Task: estimate the SevenNet-l3i5+D3(BJ) (machine-learned potential) result for C7H9NO6S (P-1) (at 1.5 GPa) (remark: without LO-TO splitting).
Answer: top zone-centre optical mode 3211 cm⁻¹

Q: What does HISS give for the Ir-Co-Pt-Al compound Ir2Co3PtAl2 (Pmmm) (biaxial ε_∥ = +0.5%, (001) plane)?
A: The DOS near E_F (about ±0.2 eV) is 0.227 states/eV per atom, the spin polarization near E_F is -22.45 % and the highest spin moment of any atom is 2.188 μ_B.

Q: What does PET-MAD-S 1.6 (machine-learned potential) give for K3AsP2 (C2/c)?
A: The volume per atom is 33 Å^3/atom.

Task: estimate the DFT (PBEsol) result for the cerium iridium boride CeIr3B (Pm-3m) (biaxial ε_∥ = -1.6%, (001) plane).
Answer: spin polarization near E_F 29.83 %, highest spin moment of any atom 0.128 μ_B, total energy per atom referenced to zero strain 10.48 meV per atom and mean biaxial stress (tension positive) -7.095 GPa

Task: estimate the DD-RSH-CAM result for the rubidium manganese bromide Rb2MnBr4 (I4/mmm) (remark: not the ground state).
Answer: highest spin moment of any atom 4.693 μ_B

Task: estimate the SevenNet-0 (machine-learned potential) result for the Ta-Co-Ni compound Ta2Co9Ni (P4/mmm).
Answer: G_Hill 66.61 GPa, VRH-averaged elastic modulus E 180.5 GPa, elastic modulus C11 270.8 GPa, elastic modulus C12 191.8 GPa, elastic modulus C13 174.5 GPa and elastic modulus C33 246.4 GPa

Q: What does r2SCAN meta-GGA give for Zr4NiGaN2 (P-6m2) (-1.5% biaxial strain in the (0001) plane)?
A: The lattice strain Δd/d_0 of the (0001) planes is 1.495 %.

Task: estimate the GLLB-SC result for Cd2GeTe4 (I-42m).
Answer: calculated minimum direct energy gap 1.894 eV

Q: What does r2SCAN meta-GGA give for Ni2SbAsO8 (Imm2)?
A: The E_f is -1.2 eV/atom.

Task: estimate the r2SCAN+rVV10 result for SnGeAs4Te8 (C2/m).
Answer: volume per atom 29 Å^3/atom

Q: What does OFR2 give for Mg2ZnS2Se (I4mm)?
A: The calculated energy gap is 1.3 eV.

Q: What does PET-MAD-S 1.6+D3(BJ) (machine-learned potential) give for CO2 (carbon dioxide) (Pbcn)?
A: The volume per atom is 14 Å^3/atom.
When CO2 (Pa-3) is measured, the volume is 14.82 Å³/atom (150 K, diffraction).

Task: estimate the HSE12 result for BaGeAs2O8 (C2/m) (biaxial ε_∥ = -0.8%, (001) plane).
Answer: calculated minimum direct energy gap 5.661 eV and median photon energy of the optical transitions 12.97 eV

Q: What does PET-OMat-S (machine-learned potential) give for TiNb11 (Cmmm) (-2% uniaxial strain along [100])?
A: The volume per atom is 18 Å^3/atom.

Task: estimate the DFT-LDA result for TiSSe (I212121).
Answer: effective mass of electrons 1.29 m0

Q: What does DFT (PBEsol) give for kotulskite (palladium monotelluride)?
A: The volume per atom is 21 Å^3/atom.
In the lab, it shows a volume of 21.17 Å³/atom (diffraction).

Q: What does DFT (PBEsol) give for D019 WCo3 (P63/mmc)?
A: The total magnetic moment per atom is 0.2 μB/atom.

Task: estimate the Stillinger-Weber (force field) result for Cd3Zn3SeTe5 (P3m1) (remark: without LO-TO splitting).
Answer: top zone-centre optical mode 288 cm⁻¹

Q: What does HSE06 hybrid DFT give for SnGeSi8 (Imm2)?
A: The lattice constant a is 3.929 Å, the lattice constant b is 3.929 Å, the lattice parameter c is 27.92 Å, the density ρ is 3.205 g/cc, the avg. NN distance r_NN is 2.389 Å and the shortest bond length from Ge to its first coordination sphere is 2.406 Å.

Q: What does rev-vdW-DF2 give for Sr2TeI2 (R-3m) (remark: without LO-TO splitting)?
A: The top zone-centre optical mode is 151 cm⁻¹.

Task: estimate the r2SCAN meta-GGA result for the zirconium molybdenum tungsten nitride Zr6MoWN12 (Cm) (uniaxial [010] strain of +0.5%).
Answer: effective mass of electrons 0.96 m0

Task: estimate the PET-OMat-S (machine-learned potential) result for GdH3 (gadolinium trihydride) (P63/mmc) (biaxial ε_∥ = -2%, (0001) plane).
Answer: volume per atom 10 Å^3/atom
In experiments on unstrained GdH3 (P-3c1), the volume is 10.13 Å³/atom (diffraction).

Task: estimate the HSE06 hybrid DFT result for ReNi7 (P-6m2) (remark: doubtful: it includes the strain energy of another functional's geometry).
Answer: E_f 0.2 eV/atom

Task: estimate the DFT (PBEsol) result for the Ca-Pt-Ga-Sn compound CaPt2GaSn (P4/nmm).
Answer: calculated energy gap 0.0 eV

Task: estimate the MN15-L result for SrPdFeAs2 (F222) (+2.4% uniaxial strain along [001]).
Answer: total magnetic moment per atom 0.0 μB/atom

Task: estimate the DFT-LDA result for Hg2PoTe (P4/mmm) (+1% uniaxial strain along [110]).
Answer: lowest optical-branch frequency at the BZ center (negative for an imaginary mode) 18.45 cm⁻¹

Task: estimate the DFT (PBEsol) result for the gadolinium scandium oxide Gd2ScO2 (I4/mmm).
Answer: total magnetic moment per atom 3.2 μB/atom

Task: estimate the PET-MAD-S 1.6 (machine-learned potential) result for SnZn5S2Se4 (C2/m).
Answer: E_f -0.6 eV/atom

Task: estimate the r2SCAN meta-GGA result for BaSnSb2O8 (C2/m).
Answer: E_f -1.8 eV/atom

Q: What does PET-OMat-S (machine-learned potential) give for HfZr3O8 (I-42m) (+1.5% biaxial strain in the (100) plane)?
A: The volume per atom is 12 Å^3/atom.

Task: estimate the rVV10 result for Pu4BiP3 (Pm-3m).
Answer: E_f -1.0 eV/atom

Q: What does HSE06 hybrid DFT give for the Zr-Ti-Ir compound ZrTi4Ir (C2/m) (biaxial ε_∥ = +2.25%, (001) plane)?
A: The DOS near E_F (about ±0.2 eV) is 0.520 states/eV per atom.